* Ni2In (Fd-3m): PBEsol cell volume per atom 13.4 Å3/atom [experimental value: Ni2In (P63/mmc): volume = 13.56 Å³/atom (diffraction)]
* NaIr2 (Fd-3m): MS-PBEl density of states N(E) averaged over approximately EF ± 0.2 eV 1.696 states/eV per atom
* lithium vanadium oxide LiVO2 (P63/mmc): PBEsol+DMFT largest screened d-shell local moment in the paramagnetic phase 0.042 μ_B, largest instantaneous d-electron local moment 1.616 μ_B
* Al7P5As2 (R3m): r2SCAN ε(0) 9.7
* hafnium zirconium tantalum selenide HfZrTa2Se8 (C2/m): r2SCAN calculated E_gap 0.00 eV
* magnesium mercury sulfide Mg2Hg5S7 (R3m): PET-OMAD-S (machine-learned potential) cell volume per atom 24.5 Å3/atom
* Mg4HgSSe4 (R3m): HSE06 cell volume per atom 26.2 Å3/atom
* magnesium gold nitride Mg2AuN (R3m): r2SCAN cell volume per atom 14.3 Å3/atom
* Cd5HgTe6 (P3m1): PET-MAD-S 1.6 (machine-learned potential) lowest q = 0 optical phonon frequency ν_opt (minus sign if imaginary) 17.07 cm⁻¹, directionally averaged lattice thermal conductivity κL at 300 K 2.203 W/(m K), in-plane (⊥ c) lattice thermal conductivity at 300 K 2.207 W/(m K), lattice thermal conductivity in the c direction at 300 K 2.195 W/(m K), directionally averaged lattice thermal conductivity at 300 K without isotope scattering 2.226 W/(m K)
* Sr4N2HBr (R-3m): TPSS direction-averaged hole mass mh (harmonic mean) 2.868 m0
* AuCd (Pnma): rMS-RPBEl heat of formation -0.18 eV atom⁻¹ [experimental value: AuCd (phase not stated): formation enthalpy = -9.28 kcal/mol (298.15 K)]
* MgAg2SiSe4 (I-42m), -3% uniaxial strain parallel to [001]: PET-MAD-S 1.6 (machine-learned potential) (remark: without LO-TO splitting) highest-frequency Γ mode without LO–TO splitting 402 cm⁻¹
* MoPt3 (P4/mmm): PET-OMAD-S (machine-learned potential) cell volume per atom 15.0 Å3/atom
* intermetallic V2W (I4/mmm): HISS elastic modulus C44 -129.1 GPa
* PbB2HfSe6 (R-3): LDA cell volume per atom 23.9 Å3/atom
* strontium silver fluoride SrAgF4 (I4/mcm): r2SCAN a-axis length 5.775 Å, lattice parameter c 11.10 Å, D_calc 4.872 g/cm³, average nearest-neighbor distance ⟨dNN⟩ 2.164 Å, average distance from Ag to its 4 nearest neighbors 2.098 Å [experimental value: a = 5.73 Å (powder, Guinier X-ray diffraction)]
* hafnium mercury telluride HfHgTe2 (R-3m): r2SCAN D_calc 6.994 g/cm³, average nearest-neighbor distance ⟨dNN⟩ 3.104 Å, a-axis length 3.970 Å, lattice parameter c 33.10 Å, avg. NN distance at the Te site (3 neighbors) 2.882 Å
* CsBa2O6I (R3): PBEsol (remark: doubtful) calculated E_gap 2.48 eV
* Ti6Nb2VZn3 (Cmmm), +1.2% biaxial strain in the (001) plane: HISS cell volume per atom 16.3 Å3/atom
* Hf3VN4 (Pmmm): r2SCAN total magnetic moment per atom 0.27 μB per atom
* ordered Zn0.2Cd0.8Se (I-4): PET-OMAD-S (machine-learned potential) elastic modulus C44 24.98 GPa, Hill-averaged Poisson ratio 0.354, longitudinal wave velocity of the polycrystalline aggregate 3.694 km s⁻¹, isotropic aggregate VS 1.757 km s⁻¹, Debye temperature ΘD from the average sound velocity 196.5 K
* Cs2SeSO5 (P1): HSE06 calculated E_gap 5.16 eV
* intermetallic BaNi3 (R-3m), -1% uniaxial strain parallel to [0001]: HSE06 (remark: without LO-TO splitting) highest-frequency Γ mode without LO–TO splitting 153 cm⁻¹
* hafnium tantalum vanadium carbide HfTa2VC2 (Pm), in the unit cell of TiTa2VC2: PBEsol electron-phonon mass enhancement parameter λ 0.176, electronic mean free path at T = 300 K 12.41 nm